First-principles data

Crystal	Space group	Method	Result	observed
O₂Te	P4₂/mbc, tetragonal	hybrid DFT (HSE06)	computed min. direct gap 4.90 eV; computed band-gap energy (incl. SOC) 4.83 eV; ρ_calc 5.22 g/cm3; decomposition energy (negative if stable) 53 meV/atom	O2Te (alpha-O2Te (paratellurite), P41212): smallest direct gap = 3.79 eV (powder, diffuse reflectance spectroscopy); O2Te (paratellurite, P41212): density = 6 g/cm³ (293 K); O2Te (α, P41212): optical gap = 3.75 eV
Ca₅Mn₂Sn₂Te₃	I4/mmm, tetragonal	DFT (r2SCAN)	net spin moment 0.0 μ_B/atom	-
Li₄N₆Sr₃V₂	C2/m, monoclinic	r²SCAN+rVV10	V/N 13 Å^3/atom	-
CuO₉Ru₂Sr₃	C2/c, monoclinic	hybrid DFT (HSE06)	site magnetic moment (max.) 1.50 μB; magnetization 0.06 T; energy advantage of parallel spin alignment over the best alternative arrangement -34 meV per magnetic atom	-